compound  space group  system  theory  remark  calculated E_gap [eV]  experiment
Bi4O4TeSe  Cmmm  -  PBEsol0  -  1.29  -
magnesium carbonate  Pnma  (110)-oriented surface, 9.4 Å film  DFT-PBE  -  3.80  -
CdZn2Te3  P3m1  (11-20)-oriented surface, 8.9 Å film  HSE06@PBE  -  2.29  -
sodium zinc antimonide  -  film with its surfaces parallel to the (100) planes, about 9 Å thick, with Sn for the outermost Zn  DFT-PBEsol  -  0.24  -
Cr2In  I4/mmm  (110) surface, 8.5 Å film  DFT (LDA)  -  0.00  -
LaScSi  I4/mmm  (100)-oriented surface, 8.7 Å film  DFT-PBE  -  0.00  -
D03 triiron silicide  -  (110)-oriented surface, 5.9 Å film  WC  -  0.00  bulk Fe3Si (Fm-3m): band gap = 0 eV (metallic, no gap)
orthorhombic nickel germanide  Pnma  (010)-oriented surface, 6.8 Å film  DFT (LDA)  -  0.00  -
chalcopyrite LiGaTe2  I-42d  -  DFT-PBEsol  -  1.71  band gap = 2.31 eV (chalcopyrite)
ordered In0.5Ga0.5As0.5Sb0.5  R3m  (11-20)-oriented surface, 4.4 Å film  PBEsol+D3(BJ)  -  1.20  -
tetragonal silicon disulfide  -  -  DFT-PBE  -  3.25  -
AlB2N3  Cc  (010) surface, 12.1 Å film  HSE06@PBE  -  3.81  -
sodium hydrogen sulfide  -  film with its surfaces parallel to the (100) planes, about 11 Å thick (on the ordered crystal's own axes)  GLLB-SC  -  6.51  -
Be  P63/mmc  -  DFT-PBE  -  0.00  band gap = 0 eV (a metal, no gap)
stannic oxide  P3221  (0001)-oriented surface, 10.6 Å film  HSE06@PBE  -  3.27  bulk SnO2 (P42/mnm): optical gap = 3.63 eV (powder, diffuse reflectance)
wurtzite aluminium phosphide  -  (10-10)-oriented surface, 16.7 Å film  HSE06@PBE  -  2.57  bulk AlP (F-43m): band gap = 2.45 eV (300 K)
rock-salt YAs  Fm-3m  -  DFT-r2SCAN  -  0.00  -
magnesium metatitanate  -  film with its surfaces parallel to the (0001) planes, about 9 Å thick, with Si for the outermost Ti  DFT-PBE  -  3.44  -
Nb2CN  Imm2  (100)-oriented surface, 9.0 Å film  optB86b-vdW  -  0.00  -
MgSnAs2  R3m  (11-20) surface, 6.4 Å film  revPBE  doubtful: so small a gap may close between the k-points  0.05  -
BiPTa2O4S4  Cm  -  DFT-HSE06  -  3.02  -
cadmium(II) chloride  R-3m  2D form, 3 layers  HSE06@PBE  -  4.98  bulk CdCl2 (R-3m): band gap = 6.4 eV (single crystal, near-normal-incidence reflectance)
WC-type zirconium monotelluride  -  (11-20)-oriented surface, 7.6 Å film  DFT-PBEsol  doubtful: the gap is so narrow that the bands may be crossed or inverted  0.04  -
half-Heusler ZrCoSb  F-43m  -  DFT-r2SCAN  -  1.22  -